First-principles data

PBEsol gives a (110) slab of cubic aluminum nitride (F-43m) (4.6 Å film) an electron affinity of 3.60 eV. Experimentally, AlN (wurtzite, P63mc) has an electron affinity of 1.9 eV (298 K).

SCAN gives a 2D form of alpha-germanium selenide (Pnma) (3 layers) an electron affinity of 3.68 eV. When GeSe (Pnma) is measured, the electron affinity is 4.27 eV (ionisation energy less the band gap).

PBEsol gives a (010) slab of monoclinic Ga2Al3P3As2 (Cm) (5.9 Å film) an electron affinity of 5.14 eV.

PBEsol gives a (111) slab of magnesium germanide (about 11 Å thick) an electron affinity of 2.88 eV.